DFT results

Measurements on SnP2S6 (R3) find a band gap of 2.3 eV (layered rhombohedral R3, single crystal, UV-Vis-NIR transmission). With B3LYP, we obtain for SnP2S6 in R3 (remark: it relaxed far from the starting structure) a computed energy band gap of 2.5 eV. With QSGW, we obtain for BBi3O9Te in P6_3, No. 173 (on the r2SCAN structure) a computed energy band gap of 5.5 eV.